Ba3NiO4 (space group I4/mmm) was studied in HSE06 hybrid DFT, where its theoretical E_g equals 3.5 eV.
Bi8Mo2O24TeW (space group P2_1) was studied in HSE06 hybrid DFT, where its theoretical E_g equals 3.1 eV.
N3NaZr2 (space group P-3m1) was studied in HSE06 hybrid DFT, where its theoretical E_g equals 2.9 eV.
GeO2 (germanium oxide) (space group P2/m) was studied in HSE06 hybrid DFT, where its theoretical E_g equals 4.1 eV. Experiment gives GeO2 (rutile, P42/mnm) a band gap of 4.68 eV (10 K, optical absorption).